r²SCAN gives SiTe₂ (space group Fd3̄m) a minimum optical phonon frequency ω_min at the Γ point (imaginary modes negative) of 46.28 cm⁻¹.
r²SCAN gives GaInV₁₀ (space group C2/m) an atomic volume of 14 Å3/atom.
PBEsol predicts that InZn₂AgSe₄ (space group I4̄2m) ((001) biaxial strain, ε∥ = -4.5%, ε⊥ = 0) has a strain energy of 43.83 meV atom⁻¹ and an average in-plane stress (σxx + σyy)/2 (tensile > 0) of -6.991 GPa.
MACE-MPA-0 (machine-learned potential) predicts that Sc₃SiC (space group Pm3̄m) has an E_form of -0.7 eV atom⁻¹.
BLYP gives Ga₄Se₂TeS₃ (space group P1) (remark: doubtful: it includes the strain energy of another functional's geometry) an alloy formation enthalpy from the Imm2 parent compounds Ga₂SeTe₂ and Ga₂SeS₂ of 19.84 meV atom⁻¹.
PBEsol gives IrRhCdAl (space group F-43m) an atomic volume of 15 Å3/atom.
HSE06 gives CsCl-type KH (space group Pm-3m) (-1.2% biaxial strain in the (001) plane) (remark: without LO-TO splitting) a highest Γ-point phonon frequency of 422 cm⁻¹.
HSE03 gives Pd₃AuW₂ (space group Pmm2) (+2.4% axial strain in the [001] direction) an atomic volume of 15 Å3/atom.
SevenNet-0 (machine-learned potential) gives Cu₂HfSi₂ (space group I4/mmm) a minimum optical phonon frequency ω_min at the Γ point (imaginary modes negative) of 91.51 cm⁻¹.
LDA gives Sn3Si5 (space group Cm) (remark: doubtful: it includes the strain energy of another functional's geometry) an E_form of 0.1 eV atom⁻¹.
GAM gives GaAl₆N₃As₄ (space group R3m) an average DOS within approximately ±0.4 eV of the Fermi level of 0.065 states/eV per atom.
r2SCAN+D3(BJ)-ATM predicts that Nb₂GaLuO₈ (space group Cm) (remark: doubtful: it includes the strain energy of another functional's geometry) has an E_form of -2.9 eV atom⁻¹.
PET-OMat-S (machine-learned potential) gives SrTlSCl (space group R3m) a minimum optical phonon frequency ω_min at the Γ point (imaginary modes negative) of 46.43 cm⁻¹, a κl,avg (300 K) of 1.234 W/m·K, a lattice thermal conductivity κ⊥ (normal to c) at 300 K of 1.696 W/m·K, a lattice thermal conductivity parallel to c (300 K) of 0.309 W/m·K and an isotropic average of the lattice thermal conductivity tensor at 300 K in the absence of isotopic disorder of 1.237 W/m·K.
PBEsol+DMFT predicts that TiPSe (space group Immm) has a largest screened d-shell local moment in the paramagnetic phase of 0.061 μ_B, a largest instantaneous d-electron local moment of 1.564 μ_B and a mass enhancement m*/m of 1.068.
WC predicts that OsV₂ (space group P3̄m1) (keeping the Nb₂Os lattice) has a theoretical VBM–CBM gap of 0.0 eV.
r²SCAN predicts that TiNi (space group P2₁/m) has an atomic volume of 14 Å3/atom. Experimentally, it has a volume of 13.68 Å³/atom (diffraction).